Computed values

Q: What does MACE-MPA-0 (machine-learned potential) give for Ti2W2Cu (Cm)?
A: The volume is 15.4 Å³/atom.

Q: What does HSE give for Nb2S8TiV (Cm) ((001) biaxial strain, ε = +2%)?
A: The calculated band gap is 0.00 eV.

Q: What does GGA-PBEsol give for a 2D sheet of AsScSe2Te (remark: without LO-TO splitting)?
A: The top optical phonon is 262 cm-1.

Q: What does GGA-PBEsol give for AlF6KRb2 (Fm-3m)?
A: The volume is 16.2 Å³/atom.

Q: What does MACE-MPA-0 (machine-learned potential) give for Pt2Ru2GeSi3 (Pm)?
A: The bulk modulus is 173 GPa.

Q: What does PBE0@PBE give for K3TaSb2O9 (P-3m1)?
A: The calculated smallest direct gap is 4.451 eV.

Task: estimate the GGA-PBE result for Cs2F3Rb (I4/mmm) ((110) biaxial strain, ε = +2.4%).
Answer: static permittivity 14.3

Task: estimate the rev-vdW-DF2 result for Al2B4N5P (P3m1).
Answer: lattice constant a 2.666 Å, lattice constant c 18.39 Å, density 2.909 g/cm³ and mean distance to the nearest neighbour 1.714 Å

Task: estimate the HSE result for wurtzite AlN (P63mc).
Answer: calculated band gap 5.36 eV
Experiment gives it a band gap of 6.2 eV (wurtzite, 298 K).

Q: What does rVV10 give for CdCl6Ge2 (P-3m1)?
A: The energy of formation is -1.10 eV/atom.

Q: What does GGA-PBEsol give for CsPbI3 (cesium lead iodide) (I4/mcm) (uniaxially strained by +3.6% along [100], zero transverse strain)?
A: The mean electron mass is 0.17 m_e.

Q: What does PET-OMat-S (machine-learned potential) give for Sr2PbO4 (strontium orthoplumbate) (I4/mmm) (at 4 GPa)?
A: The shear modulus (Hill average) is 55.75 GPa, the Young's modulus (Hill average) is 143.4 GPa, the elastic constant C11 is 197.7 GPa, the elastic constant C12 is 44.86 GPa, the elastic constant C13 is 75.72 GPa and the elastic constant C33 is 225.8 GPa.

Task: estimate the LDA result for IrNiSi2Ti2 (Pmn21) ((100) biaxial strain, ε = +1.5%).
Answer: density of states within about 0.4 eV of the Fermi level 0.664 states/eV per atom

Task: estimate the GGA-PBEsol result for CoTi (Pm-3m) ((001) biaxial strain, ε = -3%) (remark: not the ground state).
Answer: calculated band gap 0.00 eV
In experiments on unstrained CoTi (Pm-3m), the band gap is 0 eV (a metal, no gap).

Task: estimate the r²SCAN result for Ge9Si3Sn4 (P3m1) (remark: without LO-TO splitting).
Answer: top optical phonon 385 cm-1

Task: estimate the PBE+D3(BJ) result for NbSnS2Se2 (Cm) (+3.6% shear strain between [010] and [100]).
Answer: density of states within about 0.2 eV of the Fermi level 0.357 states/eV per atom, energy relative to the unstrained cell 1.477 meV/atom and shear stress 0.805 GPa

Task: estimate the MACE-MPA-0 (machine-learned potential) result for NiRuSi4 (P4/mmm) (remark: doubtful: it relaxed to a cell whose proportions differ from the given one's by over 8%).
Answer: energy of formation -0.37 eV/atom

Q: What does PET-OMAD-S (machine-learned potential) give for GeS4Se4Sn2Ti (C2) (remark: without LO-TO splitting)?
A: The top optical phonon is 430 cm-1.

Task: estimate the SCAN result for Al2CuRh (Fm-3m).
Answer: density of states within about 0.2 eV of the Fermi level 0.343 states/eV per atom and mean Fermi velocity 8.781 10⁵ m/s

Q: What does MACE-MPA-0 (machine-learned potential) give for InN2Y (P3m1)?
A: The lowest optical phonon at the zone centre (negative if imaginary) is 54.83 cm⁻¹.

Q: What does PET-MAD-S 1.6+D3(BJ) (machine-learned potential) give for 1T-HfSe2 (P-3m1)?
A: The energy of formation is -1.55 eV/atom.

Task: estimate the GGA-PBE result for Al2GaO6Y (R3) (R3 site ordering, fraction of unlike pairs = 100%).
Answer: volume 10.3 Å³/atom

Task: estimate the GGA-PBE result for AlGaO3 (R3c).
Answer: mean electron mass 0.35 m_e

Task: estimate the GGA-PBE result for PdPtSi (F-43m) (uniaxial strain ∥ [001]: +1.5%).
Answer: lowest optical phonon at the zone centre (negative if imaginary) 158.1 cm⁻¹

Q: What does vdW-DF-C09 give for Bi4SnTe7 (P-3m1) ((0001) biaxial strain, ε = +1.2%) (remark: doubtful: the gap is so narrow that the bands may be inverted)?
A: The mean electron mass is 0.11 m_e.

Q: What does LDA give for a sheet of Bi2AsSb3Se4Te5 (-2.4% uniaxial strain along a shortest lattice vector)?
A: The calculated smallest direct gap is 0.869 eV.

Q: What does r²SCAN give for NbO2 (niobium dioxide) (I41/a) ((001) biaxial strain, ε = +1.5%)?
A: The calculated smallest direct gap is 0.787 eV.

Q: What does GGA-PBEsol give for hexagonal FeSe (P63/mmc)?
A: The volume is 15.8 Å³/atom.
As measured, it has a volume of 17.06 Å³/atom (diffraction).

Q: What does GGA-PBE give for Ga2In2SeTe3 (Fmm2)?
A: The longest distance from Ga to its first shell of neighbours is 2.687 Å.

Q: What does PET-OMat-S+D3(BJ) (machine-learned potential) give for rhombohedral barium titanate ((0001) biaxial strain, ε = -1.2%)?
A: The volume is 12.9 Å³/atom.
Experiment gives unstrained BaTiO3 (R3m) a volume of 12.83 Å³/atom (diffraction).

Task: estimate the GW (G₀W₀@LDA) result for BGaP2 (P-4m2).
Answer: calculated smallest direct gap 1.567 eV

Q: What does LDA give for β-lithium antimonide (lattice fixed to that of Li3Bi)?
A: The lowest optical phonon at the zone centre (negative if imaginary) is 150.3 cm⁻¹.